A neutral P vacancy (5-fold site) in AgP2 (P21/c) (24-atom cell, P-rich) was studied in PBE+D3 (remark: doubtful: it includes the strain energy of another functional's geometry), where its ΔEf equals 1.92 eV.
Within DFT (LDA), a slab cut parallel to the (111) plane of Al3Co (film thickness ~11 Å) is found to have an electron work function of 4.44 eV.
Within DFT-PBE, a neutral Co-on-Al antisite in B2 CoAl (Pm-3m) (32-atom cell, Co-rich) is found to have a ΔEf of 0.75 eV.
Within MEAM (force field), the (001) surface of Pt2Mo-type VNi2 (Immm) (7.4 Å film) is found to have an E_surf of 2.44 J/m^2.
Within SevenNet-0 (machine-learned potential), chalcopyrite CuInSe2 (I-42d, tetragonal) is found to have a V/N of 25.4 Å^3/atom. In the lab, it shows a volume of 24.26 Å³/atom (diffraction).
Within DFT-PBE, cubic InTiF4 (P-43m, cubic) is found to have a V/N of 23.6 Å^3/atom.
Within optB86b-vdW, a neutral Mo interstitial in WMoS4 (P-3m1) (48-atom cell, from the pure elements) (remark: doubtful: it includes the strain energy of another functional's geometry) is found to have a ΔEf of 2.66 eV.
orthorhombic AuIn4 (Ccce, orthorhombic) was studied in MACE-MPA-0 (machine-learned potential), where its V/N equals 25.7 Å^3/atom.
The (110) facet of 3C-SiC (H-terminated 7.8 Å slab) was studied in RPBE+D3, where its E_vac − E_CBM equals 2.93 eV.
A slab cut parallel to the (001) plane of AuCuFe2Bi2 (~8 Å thick, outermost Bi replaced by Sb) was studied in DFT-PBE, where its electron work function equals 4.12 eV.
monoclinic LuInTa2O8 (P2, monoclinic) was studied in DFT (r2SCAN), where its relative permittivity εr (electronic contribution, averaged over directions) equals 4.413 and its isotropically averaged refractive index n(λ → ∞) equals 2.101.
Within DFT (r2SCAN), Si incorporated on the B sublattice (SiB) in a sheet of BN (11.1% Si-doped) (remark: doubtful) is found to have an ionization energy of 4.75 eV.
A neutral vacancy on the Si sublattice (VSi) (site 2 of 2) in monoclinic ordered Mg0.5Zn0.5SiN2 (Pc, monoclinic) (periodic cell with 32 atoms) was studied in r2SCAN+D3(BJ), where its calculated max. energy gap near EF equals 2.178 eV and its calculated HOMO-LUMO energy gap ΔEHL equals 0.365 eV.
Within SevenNet-l3i5 (machine-learned potential), a neutral vacancy on the I sublattice (VI) in orthorhombic BaScO2I (Cmcm, orthorhombic) (relative to the pure elements, supercell of 30 atoms) is found to have a ΔEf of 1.97 eV.
Within DFT-PBEsol, Sc2CuGeN4 (P-6m2) is found to have an enthalpy of formation of -0.61 eV atom⁻¹.
Within AM05, the (100) surface of HfO2 (Pca21) (7.8 Å film) is found to have an E_vac − E_CBM of 2.90 eV. In the lab, HfO2 (phase not stated) shows an electron affinity of 2.7 eV.